Computed values

Crystal & Symmetry & System & Functional & Remark & Result & experiment \\
\hline
La5Bi3 & P63/mcm & (0001) surface & DFT-r2SCAN & on (0001), nearest to La & E$_{ads}$(dissociated CH$_4$, adjacent fragments, r2SCAN) -0.92 eV & - \\
Ni$_6$SnSb & #187 & - & DFT-r2SCAN & - & volume 13 Å³ per atom & - \\
TiVAl2 & I4/mmm & - & DFT-r2SCAN & - & magnetic moment per atom 0.1 μB/atom & - \\
SbI & C2/m & - & DFT-HSE06 & - & calculated minimum direct energy gap 1.49 eV & - \\
Sc$_2$GeSe$_4$ & #166 & (0001) facet & r2SCAN+rVV10 & - & γ$_{surf}$ 0.1 J m⁻² & - \\
B2 PdIn & - & compare: mixture & BEEF-vdW against the same mixture relaxed again & - & ΔE vs. competing-phase mixture (BEEF-vdW) -8 meV per atom & - \\
Sn2Nb2O7 & C2/m & - & DFT-r2SCAN & - & calculated energy gap 1.9 eV & Sn2Nb2O7 (Fd-3m): band gap 2.3 eV (powder, diffuse reflectance absorption edge) \\
CoWN$_2$ & #194 & - & DFT-r2SCAN & - & highest magnetic moment on any atom 2.27 Bohr magnetons; magnetisation μ$_{0M}$ 0.00 T; E(lowest non-FM order) − E(FM) -71 meV per magnetic atom & - \\